Calculated properties

Gd2CoSn6 [Cmmm] | r2SCAN | volume: 24.5 A^3/atom
NiSnS [Pca21] | r2SCAN+rVV10 | volume: 16.8 A^3/atom
orthorhombic bismuth metasilicate [Cmc21] | r2SCANh | volume: 13.9 A^3/atom
Ag2HgSiO4 [I-4] | HSE06 | volume: 13.8 A^3/atom
Ta24Al16SiN8 [R3], no spin | r2SCAN | volume: 14.6 A^3/atom
NdPdSn [Pnma] | r2SCAN | volume: 23.5 A^3/atom
arsenic(III) selenide [R-3m] | HSE06+D3 | volume: 21.6 A^3/atom; vs lab value: As2Se3 (P21/c): volume 25.62 Å³/atom (diffraction)
RaMn2As2 [I4/mmm] | r2SCAN | volume: 24.4 A^3/atom